When tetraberyllium boride (Be$_{4}$B) [No. 129] is calculated with optB86b-vdW, the c$_{33}$ is 303 GPa, the c$_{44}$ is 173 GPa and the c$_{66}$ is 106 GPa. We ran revPBE on Ti2AlN [P63/mmc] and found that its c$_{33}$ is 279 GPa, its c$_{44}$ is 122 GPa and its c$_{66}$ is 118 GPa. We ran optB86b-vdW on zincblende indium antimonide and found that its c$_{33}$ is 56.8 GPa, its c$_{44}$ is 25.7 GPa and its c$_{66}$ is 25.7 GPa. Experiment gives InSb (F-43m) a C44 of 30.71 GPa (single crystal, 300 K). We ran B3LYP on C15 Cr$_{2}$Zr [No. 227] and found that its c$_{33}$ is 151 GPa, its c$_{44}$ is 26.4 GPa and its c$_{66}$ is 34.0 GPa. When zircon-type erbium orthovanadate is calculated with AM05, the c$_{33}$ is 321 GPa, the c$_{44}$ is 47.4 GPa and the c$_{66}$ is 21.2 GPa. Experiment gives it a C33 of 313 GPa (Brillouin scattering), a C44 of 50.1 GPa (Brillouin scattering) and a C66 of 17.7 GPa (Brillouin scattering). When Cr3Si [Pm-3n] is calculated with LAK, the c$_{33}$ is 273 GPa, the c$_{44}$ is 120 GPa and the c$_{66}$ is 120 GPa. Experiment gives Cr3Si (Pm-3n) a C44 of 128.7 GPa (single crystal, ultrasonic wave speeds). We ran HSE06+D3 on monazite europium phosphate and found that its c$_{33}$ is 214 GPa, its c$_{44}$ is 62.3 GPa and its c$_{66}$ is 57.3 GPa. When matlockite-type barium fluorochloride [No. 129] is calculated with LAK, the c$_{33}$ is 68.8 GPa, the c$_{44}$ is 21.8 GPa and the c$_{66}$ is 25.4 GPa. Experimentally, it has a C33 of 65.6 GPa (sound velocities), a C44 of 20.4 GPa (sound velocities) and a C66 of 23.8 GPa (sound velocities). When 2H-molybdenum diselenide is calculated with vdW-DF2, the c$_{33}$ is 36.1 GPa, the c$_{44}$ is 6.8 GPa and the c$_{66}$ is 47.8 GPa. As measured, it has a C33 of 54.9 GPa (femtosecond pump-probe), a C44 of 17.75 GPa (Raman spectroscopy) and a C66 of 71 GPa (single crystal, micro-Brillouin light scattering). When xenotime holmium phosphate is calculated with HSE06+D3, the c$_{33}$ is 400 GPa, the c$_{44}$ is 83.1 GPa and the c$_{66}$ is 18.7 GPa. When manganese metasilicate clinopyroxene is calculated with r2SCAN+D4, the c$_{33}$ is 119 GPa, the c$_{44}$ is 55.5 GPa and the c$_{66}$ is 54.4 GPa. When orthorhombic osmium diboride [No. 59] is calculated with rVV10, the c$_{33}$ is 732 GPa, the c$_{44}$ is 190 GPa and the c$_{66}$ is 190 GPa. When cubic perovskite thallium manganese chloride [No. 221] is calculated with optB86b-vdW, the c$_{33}$ is 66.9 GPa, the c$_{44}$ is 17.9 GPa and the c$_{66}$ is 17.9 GPa. We ran PBEsol on brucite magnesium hydroxide [No. 164] and found that its c$_{33}$ is 73.6 GPa, its c$_{44}$ is 27.7 GPa and its c$_{66}$ is 58.6 GPa. Experiment gives Mg(OH)2 (P-3m1) a C33 of 46.3 GPa (brucite, trigonal, single crystal, 300 K, Brillouin scattering) and a C44 of 21.7 GPa (brucite, trigonal, single crystal, 300 K, Brillouin scattering). When RbCaF3 [Pm-3m] is calculated with LAK, the c$_{33}$ is 132 GPa, the c$_{44}$ is 20.5 GPa and the c$_{66}$ is 20.5 GPa. When terbium iron garnet (Tb$_{3}$Fe$_{5}$O$_{12}$) is calculated with revTPSS, the c$_{33}$ is 252 GPa, the c$_{44}$ is 66.5 GPa and the c$_{66}$ is 66.5 GPa. When Hf2SnC MAX phase [P63/mmc] is calculated with optB86b-vdW, the c$_{33}$ is 258 GPa, the c$_{44}$ is 103 GPa and the c$_{66}$ is 91.7 GPa. We ran vdW-DF-cx on alpha-titanium(III) oxide and found that its c$_{33}$ is 322 GPa, its c$_{44}$ is 97.1 GPa and its c$_{66}$ is 87.1 GPa. We ran vdW-DF3-opt2 on InZr$_{2}$C MAX phase and found that its c$_{33}$ is 225 GPa, its c$_{44}$ is 76.2 GPa and its c$_{66}$ is 96.3 GPa. We ran BEEF-vdW on yttrium nickel borocarbide (YNi$_{2}$B$_{2}$C) [No. 139] and found that its c$_{33}$ is 256 GPa, its c$_{44}$ is 59.3 GPa and its c$_{66}$ is 124 GPa. When it is measured, the C33 is 261 GPa (single crystal, 300 K, resonant ultrasound spectroscopy), the C44 is 64.3 GPa (77 K, ultrasonic phase method) and the C66 is 143 GPa (single crystal, 300 K, ultrasonic time of flight). When zinc-blende GaAs [F-43m] is calculated with r2SCAN+D3, the c$_{33}$ is 120 GPa, the c$_{44}$ is 61.9 GPa and the c$_{66}$ is 61.9 GPa. Measurements on GaAs (F-43m) find a C44 of 60.4 GPa. We ran RPBE on NaCl-type ytterbium arsenide and found that its c$_{33}$ is 125 GPa, its c$_{44}$ is 15.0 GPa and its c$_{66}$ is 15.0 GPa. In the lab, it shows a C44 of 47 GPa (NaCl structure, single crystal, Brillouin scattering). When hexagonal cadmium sulfide is calculated with r2SCAN+rVV10, the c$_{33}$ is 93.8 GPa, the c$_{44}$ is 13.9 GPa and the c$_{66}$ is 15.0 GPa. As measured, it has a C33 of 91.8 GPa (wurtzite), a C44 of 14.9 GPa and a C66 of 16.3 GPa (300 K). When O'3-NaNiO2 [C2/m] is calculated with r2SCAN+rVV10, the c$_{33}$ is 221 GPa, the c$_{44}$ is 76.4 GPa and the c$_{66}$ is 89.5 GPa. When germanium-I is calculated with vdW-DF-cx, the c$_{33}$ is 113 GPa, the c$_{44}$ is 59.6 GPa and the c$_{66}$ is 59.6 GPa. Experimentally, Ge (Fd-3m) has a C44 of 68.3 GPa (diamond, 298 K, ultrasound). We ran r2SCANh on lakargiite (calcium zirconate) and found that its c$_{33}$ is 276 GPa, its c$_{44}$ is 86.9 GPa and its c$_{66}$ is 98.9 GPa. When α-chromium is calculated with PBE, the c$_{33}$ is 437 GPa, the c$_{44}$ is 97.6 GPa and the c$_{66}$ is 97.6 GPa. Experimentally, it has a C44 of 99 GPa (bcc, 298 K). We ran B3LYP on tungsten tetraboride (WB$_{4}$) [No. 194] and found that its c$_{33}$ is 990 GPa, its c$_{44}$ is 137 GPa and its c$_{66}$ is 218 GPa. We ran SCAN on akimotoite (MgSiO3) [R-3] and found that its c$_{33}$ is 380 GPa, its c$_{44}$ is 114 GPa and its c$_{66}$ is 159 GPa. Experimentally, it has a C33 of 382 GPa (ilmenite, single crystal), a C44 of 106 GPa (ilmenite, single crystal) and a C66 of 152 GPa (ilmenite, single crystal). When Bi$_{5}$Ti$_{3}$Cs [No. 191] is calculated with r2SCAN+D4, the c$_{33}$ is 23.4 GPa, the c$_{44}$ is 11.0 GPa and the c$_{66}$ is 24.4 GPa. We ran revPBE+D3 on titanium aluminum carbide 312 MAX phase and found that its c$_{33}$ is 335 GPa, its c$_{44}$ is 143 GPa and its c$_{66}$ is 153 GPa. We ran revTPSS on alpha-beryllium hydride and found that its c$_{33}$ is 94.3 GPa, its c$_{44}$ is 35.1 GPa and its c$_{66}$ is 25.6 GPa.